| Compound | Space group | Theory | Remark | Maximum zone-center phonon frequency (no LO-TO splitting) [cm^-1] | experimental value |
|---|---|---|---|---|---|
| scandium lead tantalum oxide (ScPb2TaO6) | #38 | DFT (PBE) | without LO-TO splitting | 717 | ScPb2TaO6 (Fm-3m): highest zone-centre phonon 823 cm⁻¹ (single crystal, Raman scattering) |
| zirconium tungsten sulfide (ZrWS2) | #25 | PET-MAD-S 1.6 (machine-learned potential) | without LO-TO splitting | 390 | - |